First-principles data

[PET-MAD-S 1.6+D3(BJ) (machine-learned potential)] marcasite iron disulfide, -1.6% uniaxial strain along [001]: volume = 13 Å³/atom; vs experiment: unstrained FeS2 (Pnnm): volume = 13.61 Å³/atom (diffraction)
[r2SCAN] In4PAs3 [I-42m]: calculated smallest direct gap = 0.311 eV